Calculated properties

## HfSSe [P3m1], atomically thin sheet, 2-layer
vdW-DF-cx results
remark: doubtful
conduction band minimum below the vacuum level: 4.97 eV

## Cd₃HgZnTe₅ [Cm], (010) facet, t_film = 9.1 Å
PBE+D3(BJ) results
conduction band minimum below the vacuum level: 3.76 eV

## MgZnTe2 [P3m1], (11-20) surface, 8.9 Å film
r²SCAN+rVV10 results
conduction band minimum below the vacuum level: 3.20 eV

## Ba₂AgSb [Fm-3m], (110) facet, t_film = 8.9 Å
PBE results
conduction band minimum below the vacuum level: 2.75 eV

## aluminum arsenide, (10-10) surface slab, thickness ≈ 14 Å, Sb substituted for the outermost As
PBE results
conduction band minimum below the vacuum level: 3.58 eV

## ZrSn₂Se₆ [C2/m], atomically thin sheet, number of layers: 1
LDA results
conduction band minimum below the vacuum level: 5.79 eV

## rock-salt scandium nitride [Fm-3m], (001) facet, t_film = 13.4 Å
r2SCAN results
conduction band minimum below the vacuum level: 3.33 eV

## GaAlNP [Cm], (010) facet, t_film = 8.7 Å
PBEsol results
conduction band minimum below the vacuum level: 4.02 eV

## monoclinic zinc tungstate, (001) facet, t_film = 12.3 Å
PBEsol results
conduction band minimum below the vacuum level: 4.95 eV

## Sb2Ge3O9 [P63/m], sheet, 1 layer
LDA results
conduction band minimum below the vacuum level: 2.27 eV

## ordered InP₀.₅Sb₀.₅, (11-20) surface slab, around 9 Å thick, {110} surface in the parent cubic setting, substitutional As on the outermost Sb sites
PBE results
conduction band minimum below the vacuum level: 4.16 eV

## hafnium silicate [F-43m], (110) facet, t_film = 11.7 Å
RPBE results
conduction band minimum below the vacuum level: 4.70 eV

## Ga₂SiTe [P3m1], (11-20) facet, t_film = 6.2 Å
PBE results
conduction band minimum below the vacuum level: 4.43 eV

## MgSiN2 [R-3m], (11-20) surface, 7.1 Å film
PBE results
conduction band minimum below the vacuum level: 2.92 eV

## silicon, (111) facet, 15.7 Å thick hydrogen-passivated film
rSCAN results
conduction band minimum below the vacuum level: 3.84 eV

## gallium phosphide, (110) facet, t_film = 3.9 Å
HSE06@PBE results
conduction band minimum below the vacuum level: 3.45 eV
expt.: electron affinity = 3.74 eV ((110) face, photoemission ionisation energy less the band gap)